Computed values

compound; symmetry; system; method; remark; volume [Å³/atom]; experimental value
tetragonal Sn2CdPb2Te5; P4mm; -; PET-MAD-S 1.6 (machine-learned potential); -; 32.0; -
2H-MnBaO3; P63/mmc; -1% biaxial strain in the (10-10) plane; GGA-PBEsol; not the ground state; 13.3; unstrained MnBaO3 (P63/mmc): volume = 13.54 Å³/atom (diffraction)